Computed values

Co2GaAl (P4/mmm), (110) surface; DFT-r2SCAN; work function: 4.92 eV
Sr-Rh-Pt-Sn compound SrRhPtSn2 (No. 129), (101) surface; DFT-r2SCAN; work function: 3.18 eV
Zr2Ta3Ge4 (zirconium tantalum germanide) (No. 62), (100) surface; DFT-r2SCAN; work function: 3.70 eV
La-Cu-Bi compound La5CuBi3 (No. 193), (0001) surface; DFT-r2SCAN; work function: 2.61 eV
Nb-Mn compound NbMn (No. 221), (111) surface, no spin; DFT-r2SCAN; work function: 3.74 eV
W6Mo (R-3), (40-41) surface; DFT-r2SCAN; work function: 4.29 eV
Th3Si2 (thorium silicide) (No. 127), (310) surface; DFT-r2SCAN; work function: 3.32 eV
Sc3Hf2Sb3 (scandium hafnium antimonide) (No. 193), (10-12) surface; DFT-r2SCAN; work function: 3.70 eV
AlZr6N3 (aluminum zirconium nitride) (No. 11), (30-1) surface; DFT-r2SCAN; work function: 3.91 eV
ZrPd2P2 (zirconium palladium phosphide) (No. 164), (10-13) surface; DFT-r2SCAN; work function: 4.69 eV
Zr-Pd compound Zr3Pd4 (No. 148), (02-21) surface; r2SCAN+rVV10; work function: 3.75 eV
Gd-Ni-Sn compound GdNi2Sn (No. 225), (331) surface; DFT-r2SCAN; work function: 3.25 eV
Nb3Sb (niobium antimonide) (No. 223), (100) surface; DFT-r2SCAN; work function: 3.76 eV
Fe5Co (Cmmm), (041) surface; DFT-r2SCAN; work function: 4.06 eV
Ti10O13 (titanium oxide) (No. 12), (205) surface; DFT-PBEsol; work function: 2.52 eV
Er-Pd-Zn compound ErPd3Zn2 (No. 194), (10-11) surface; DFT-r2SCAN; work function: 3.91 eV
Pd6B (palladium boride) (No. 15), (101) surface; DFT-PBEsol; work function: 5.21 eV
V-Mo compound V2Mo13 (No. 2), (010) surface; DFT-r2SCAN; work function: 3.74 eV
SrAl4 (I4/mmm), (100) surface; DFT-r2SCAN; work function: 3.67 eV [measured: SrAl4 (body-centred tetragonal, I4/mmm): work function = 3.05 eV (film, (001) face, UPS secondary electron cutoff)]
NdCu2Ge2 (neodymium copper germanide) (No. 139), (112) surface; DFT-r2SCAN; work function: 4.21 eV
V3GaC (vanadium gallium carbide) (No. 63), (130) surface; DFT-r2SCAN; work function: 4.71 eV
Mn-Fe-Ga compound MnFe4Ga (No. 2), (12-2) surface; DFT-r2SCAN; work function: 4.56 eV
Ho3Te2 (holmium telluride) (No. 62), (100) surface; DFT-r2SCAN; work function: 3.45 eV
VCo2B4 (vanadium cobalt boride) (No. 71), (114) surface, no spin; DFT-r2SCAN; work function: 4.80 eV
BaPdAs2 (barium palladium arsenide) (No. 63), (131) surface; DFT-r2SCAN; work function: 3.58 eV
SrPt5Si2 (Immm), (103) surface; DFT-r2SCAN; work function: 4.27 eV
Zr-Ti-Ga compound ZrTi2Ga5 (No. 139), (101) surface; r2SCAN+rVV10; work function: 4.36 eV
ScHfN2 (scandium hafnium nitride) (No. 194), (10-11) surface; r2SCAN+rVV10; work function: 3.30 eV
Ni3B (nickel boride) (No. 62), (121) surface, no spin; DFT-PBEsol; work function: 5.16 eV
Mn-Pt-Zn compound Mn2Pt5Zn (No. 55), (201) surface; DFT-r2SCAN; work function: 4.98 eV
Mn-Ga compound Mn5Ga (No. 12), (11-1) surface; DFT-r2SCAN; work function: 3.81 eV
Zr2Si (zirconium silicide) (No. 140), (332) surface; DFT-r2SCAN; work function: 3.91 eV